Calculated properties

1. Rh5PtAl6 (C2/m), Cd dopant on an Al site (Cd_Al) (next to 6 Al, 2 Pt and 6 Rh), substitution level 1/18: DFT (r2SCAN) lattice parameter a 4.174 Å, lattice parameter b 12.52 Å, lattice parameter c 6.240 Å, average bond length at the dopant site (14 nearest neighbors) 2.829 Å, volumetric strain based on volume per atom 1.247 %
2. MgTiNi2Sb2 (I-42d), Co dopant on a Ni site (Co_Ni), substitution level 1/8: hybrid DFT (HSE06) theoretical widest band gap in the vicinity of the Fermi level 0.541 eV, theoretical gap between the highest occupied and lowest unoccupied levels 0.000 eV; vs expt.: undoped MgTiNi2Sb2 (alloy, F-43m): band gap = 0.22 eV (thermal activation of electrical conductivity)